Compound & Space group & System & Theory & Remark & Result & experiment \\
\hline
YSc$_2$GaN$_4$ & P4/mmm, tetragonal & - & PBE & without LO-TO splitting & highest Γ-point phonon frequency 716 cm⁻¹ & - \\
rh-indium oxide & - & - & LAK & doubtful: it includes the strain energy of another functional's geometry & E$_{form}$ -2.0 eV per atom & formation enthalpy = -925.92 kJ/mol, or -1.9193 eV/atom (α, 298 K) \\
SnMgS$_2$ & P4mm, tetragonal & at 4 GPa & rev-vdW-DF2 & - & (V − V$_0$)/V$_0$ -12.71 % & - \\
Ge$_2$CO$_2$ & I-4m2, tetragonal & - & PBE+D3 & without LO-TO splitting & highest Γ-point phonon frequency 777 cm⁻¹ & - \\
Y$_2$O$_3$ (yttrium oxide) & P2$_1$/m, monoclinic & +1.5% biaxial strain in the (010) plane, other dimensions held & PBE0@PBE & - & calculated VBM–CBM gap 5.3 eV & unstrained Y2O3 (Ia-3): band gap = 5.6 eV (approximate value) \\
cooperite (platinum(II) sulfide) & - & - & SCAN & - & E$_{form}$ -0.6 eV per atom & formation enthalpy = -81.6 kJ/mol (cooperite) \\
B$_7$P$_3$Sb$_4$ & R3m, rhombohedral & - & PW91 & - & E$_{form}$ 0.2 eV per atom & - \\
Bi$_2$RuFeO$_6$ & P4/mmm, tetragonal & - & r2SCAN & - & magnetic moment per atom 0.6 μ_B/atom & - \\
HfS2 & Fm-3m & - & LDA & - & volume per atom 19 Å3/atom & - \\
SnGeSi$_4$N$_8$ & Pm, monoclinic & - & PET-OMAD-S (machine-learned potential) & - & bulk modulus K 170 GPa & - \\
rock-salt CaSe & Fm-3m & -0.75% uniaxial strain along [110] & SCAN & - & harmonic mean of the directional hole effective masses 0.426 mₑ; total energy per atom referenced to zero strain 0.453 meV atom⁻¹; longitudinal stress in uniaxial tension (+) or compression (−) -0.739 GPa & - \\
hexagonal tungsten disilicide & - & - & CHGNet 0.3.0 (machine-learned potential) & - & volume per atom 14 Å3/atom & WSi2 (I4/mmm): volume = 13.48 Å³/atom (diffraction) \\
YSc$_2$InN$_4$ & I4/mmm, tetragonal & -2.4% uniaxial strain along [110] & PBE & doubtful & harmonic mean of the directional hole effective masses 0.430 mₑ & - \\
In2GaAlP4 & P3m1 & - & PBE & - & E$_{form}$ -0.3 eV per atom & - \\
Na$_3$SbO$_4$ (sodium orthoantimonate) & P-43n, cubic & - & PBEsol & - & harmonic mean of the directional hole effective masses 3.158 mₑ & - \\
Ca$_2$Ge (dicalcium germanide) & P6$_3$/mmc, hexagonal & at 8 GPa & WC & - & electronic DOS in a window of about ±0.2 eV centered on the Fermi energy 0.079 states/eV per atom & - \\